[r2SCAN] tetragonal InFe2Si (space group P4/mmm), ferromagnetic (110) sheets with alternating magnetization: net magnetization = 0.0 μ_B/atom
[rev-vdW-DF2] monoclinic Zr4S5Te3 (space group Pm): formation enthalpy = -1.4 eV atom⁻¹
[MACE-MPA-0 (machine-learned potential)] orthorhombic SnRh6Ti3Ge2 (space group Immm): formation enthalpy = -0.8 eV atom⁻¹
[r2SCAN] tetragonal AlCuCoRu (space group P4mm), [001]–[110] shear strain: +4.5%: near-Fermi-level density of states (DOS, window half-width ≈ 0.2 eV) = 0.738 states/eV per atom, mean magnitude of the group velocity on the Fermi surface = 3.207 10⁵ m/s, spin polarisation of the electronic states near the Fermi level = -63.75 %, maximum spin magnetic moment on a single atom = 1.352 Bohr magnetons, strain energy = 11.22 meV per atom, shear stress = 6.515 GPa
[optB88-vdW] cubic FeAc2NaSe6 (space group Fm-3m) (remark: doubtful): spin polarisation of the electronic states near the Fermi level = -48.85 %
[optB88-vdW] orthorhombic PbMnSb2O8 (space group Cmmm): net magnetization = 0.3 μ_B/atom
[r2SCAN] monoclinic SnNi6Sc4Ge3 (space group Pm), at 3 gigapascals: near-Fermi-level density of states (DOS, window half-width ≈ 0.4 eV) = 0.619 states/eV per atom
[AM05] tetragonal Ga2AuTa (space group P4/mmm): average volume per atom = 16 Å3/atom
[HSE12s] hexagonal Co3Mo (space group P-6m2): near-Fermi-level density of states (DOS, window half-width ≈ 0.2 eV) = 0.540 states/eV per atom, spin polarisation of the electronic states near the Fermi level = -14.55 %, maximum spin magnetic moment on a single atom = 2.245 Bohr magnetons
[r2SCAN-L] orthorhombic Ag5Pt3 (space group Cmmm) (remark: doubtful): near-Fermi-level density of states (DOS, window half-width ≈ 0.2 eV) = 0.387 states/eV per atom
[rVV10] 1T-niobium disulphide, at 0.5 gigapascals: average volume per atom = 20 Å3/atom
[PBEsol] orthorhombic KDP: average volume per atom = 12 Å3/atom [experiment: volume 11.85 Å³/atom (diffraction)]